Calculated properties

According to HSE06, a (110)-oriented surface of CrKCs2Br6 (Fm-3m, #225) (11.8 Å film) has a largest spin moment on one atom of 3.026 μB.
According to r²SCAN, a (11-20)-oriented surface of MoZnF6 (R-3, #148) (7.8 Å film) has a largest spin moment on one atom of 1.664 μB.
At the r2SCAN-L level, Mo3Ni2O8 (P6_3mc, #186) shows a largest spin moment on one atom of 1.611 μB. Experimentally, it has an ordered moment of 1.47 μB (hexagonal, polar honeycomb M2Mo3O8 type, single crystal, for Ni, 2 K, single-crystal neutron diffraction).
At the PBEsol+D3(BJ) level, H_{i}^0 in ordered Cd0.4Zn0.6Te (Cm, #8) (30-atom cell) (remark: doubtful: differences from other cells or methods may come from unequal k-meshes, smearings or other settings) shows a largest spin moment on one atom of 0.134 μB.
At the N12 level, a (0001)-oriented surface of NiGeO3 (R-3, #148) (9.1 Å film) shows a largest spin moment on one atom of 1.514 μB.
At the HSE06 level, RuFeK2O6 (R3m, #160) shows a largest spin moment on one atom of 1.912 μB.
At the r²SCAN level, the (010) surface of MnZnF4 (P21/c) (9.6 Å film) (remark: not the ground state) shows a largest spin moment on one atom of 4.624 μB.
At the r²SCAN level, CuCaF5 (C2/c, #15) (remark: not the ground state) shows a largest spin moment on one atom of 1.265 μB.
According to PBEsol, the (010) surface of MgVO3 (Cmcm) (5.1 Å film) has a largest spin moment on one atom of 0.716 μB.
At the r²SCAN level, MnFr2Cl4 (I4/mmm, #139) shows a largest spin moment on one atom of 4.534 μB.
At the r2SCAN-L level, VCa2O3 (Immm, #71) shows a largest spin moment on one atom of 2.468 μB.
According to PBEsol, Mg26MnSe27 (F-43m) has a largest spin moment on one atom of 4.258 μB.